Computed values

At the SCAN0 level, triclinic C₁₂H₁₁Cl₃CoN₆ in P1̄, #2 (at 2 GPa) shows a calculated Eg of 4.66 eV.
At the HSE06 level, Cu2CdIn2Se5 in Cm (+1.6% biaxial strain in the (001) plane, other dimensions held) shows a calculated Eg of 0.57 eV.
According to HSE06+D3(BJ), orthorhombic C₂HI₅ in Pnma, #62 (at 1.5 GPa) has a calculated Eg of 2.05 eV.
According to r2SCAN, hexagonal KCoBr₃ in P6₃/mmc, #194 (spins alternating (0001) planes) has a calculated Eg of 0.00 eV.
According to PBEsol0, ferroelectric LiTaO₃ in R3c, #161 (+2.25% shear strain between [0001] and [11-20]) has a calculated Eg of 5.97 eV. When unstrained LiTaO3 (R3c) is measured, the band gap is 4.6 eV.
According to r²SCAN+rVV10, orthorhombic TiCo₆Si₅ in Cmmm, #65 (at 6 GPa) has a calculated Eg of 0.00 eV.
At the r²SCAN+SOC level, ZrW2 in P63/mmc shows a calculated Eg of 0.00 eV. Experiment gives ZrW2 (Fd-3m) a band gap of 0 eV (a metal, no gap).
According to PBEsol, rhombohedral Ti₂V₂C₃N in R3̄m, #166 has a calculated Eg of 0.00 eV.
At the r2SCAN level, Ca2FeMoO6 in Fm-3m shows a calculated Eg of 0.00 eV.
At the evGW@r²SCAN level, triclinic ordered Si₀.₅Ge₁.₅N₂O in P1, #1 (+4.5% biaxial strain in the (001) plane) shows a calculated Eg of 5.47 eV.
At the r2SCAN level, Ti4SnC2Se in P-6m2 shows a calculated Eg of 0.00 eV.
At the TASK level, rhombohedral ordered ZnS₀.₇₅Te₀.₂₅ in R3m, #160 (at 2 GPa) shows a calculated Eg of 1.65 eV.
According to B1WC, orthorhombic LuHfNO₂ in Imma, #74 has a calculated Eg of 1.75 eV.
According to TASK, trigonal ordered AgIn₀.₅Ga₀.₅Se₂ in P3̄m1, #164 has a calculated Eg of 1.04 eV. When AgIn0.5Ga0.5Se2 (alloy, I-42d) is measured, the band gap is 1.4 eV (optical transmission edge).
According to revPBE0, orthorhombic SrAu₂GeS₄ in I222, #23 has a calculated Eg of 2.24 eV.
According to HSE06, MgCu8 in I4/mmm (on the lattice of MgZn8) has a calculated Eg of 0.00 eV.
According to sX-LDA, C26H8F4N4S2 in P21/c (at 1.5 GPa) has a calculated Eg of 0.50 eV.
At the HSE06 level, H4MnAs3NS6 in R3 (+2.25% biaxial strain in the (0001) plane) shows a calculated Eg of 3.07 eV. As measured, unstrained H4MnAs3NS6 (R3) has a band gap of 2.08 eV (optical absorption edge).
At the HSE06 level, Ga2Al5Bi7 in R3m (on the lattice of Ga2Al5Sb7) shows a calculated Eg of 0.23 eV.
At the r2SCAN level, a two-dimensional structure of ZnIn₂S₄ (remark: doubtful: so small a gap may close between the k-points) shows a calculated Eg of 0.02 eV.
According to PBEsol, monoclinic AgPtIn₃ in P2/m, #10 has a calculated Eg of 0.00 eV.
According to DD-RSH-CAM, O3-NaScO₂ (+2.25% shear strain between [0001] and [1-100]) has a calculated Eg of 7.62 eV.
At the HSE06 level, tetragonal PtAl₄Ga in P4/mmm, #123 (on the lattice of PtAl4Si) shows a calculated Eg of 0.00 eV.
At the LDA level, Ta5Mo in P-3m1 shows a calculated Eg of 0.00 eV.